r²SCAN gives the (11-20) face of zinc molybdenum fluoride (ZnMoF6) [R-3] (10.4-Å-thick slab) a mean distance to the closest neighbouring atom of 1.925 angstrom, a film thickness t from the outermost nuclear positions of 9.697 angstrom and a shortest interatomic distance d_min of 1.863 angstrom.

r²SCAN predicts that strontium iridium nickel oxide (Sr2IrNiO6) [I4/m] has a max. atomic spin moment ms of 1.773 μ_B.

HSE06+D3(BJ) predicts that a two-dimensional crystal of gallium selenide (GaSe) [C2/m] (1 monolayer) has a calculated smallest direct gap of 2.974 eV. As measured, bulk GaSe (P-6m2) has a smallest direct gap of 2.13 eV (10 K, quoted from Cingolani 1988).

PBEsol gives the intermetallic Mn3Rh(111) surface [Pm-3m] (10.3-Å-thick slab) (remark: doubtful) a mean distance to the closest neighbouring atom of 2.472 angstrom, a film thickness t from the outermost nuclear positions of 8.288 angstrom and a shortest interatomic distance d_min of 2.451 angstrom.

PBEsol gives the intermetallic SrCa2Al(110) surface [P4/mmm] (8.0-Å-thick slab) a N(E) within ~0.2 eV of EF of 1.026 states/eV per atom.

mBEEF gives tetragonal CaTiO3 [I4/mcm] a harmonic mean of the directional hole effective masses of 1.880 m0.

MACE-MPA-0 (machine-learned potential) gives Au substituting for Ni (site 1 of 2) in Ni2CuAl [I-4m2] (1 in 16) a substitution energy E_sub of 0.38 eV.

BEEF-vdW predicts that the intermetallic CaGa4(100) surface [I4/mmm] (6.5-Å-thick slab) has a calculated band-gap energy of 0.00 eV.

HSE06 gives Ir substituting for Ru (site 2 of 2) in intermetallic NbRu3 [I4/mmm] (1 out of 24) a substitution energy E_sub of -0.91 eV.

mBEEF gives As2Sb2Te2Se [P21/m] (remark: doubtful: it includes the strain energy of another functional's geometry) an energy relative to the composition-weighted average of As2Sb2Te3 and As2Sb2Se3 in their R-3m forms of 10.47 meV atom⁻¹.

r²SCAN gives AgPb2ClBr4 [C2/m] a lowest Γ-point phonon frequency excluding acoustic modes (imaginary reported as negative) of 24.27 cm⁻¹.

r²SCAN predicts that the ordered InGa0.5Al0.5Se3(010) surface [C2/c] (8.2-Å-thick slab) has an E_vac − E_CBM of 5.03 eV.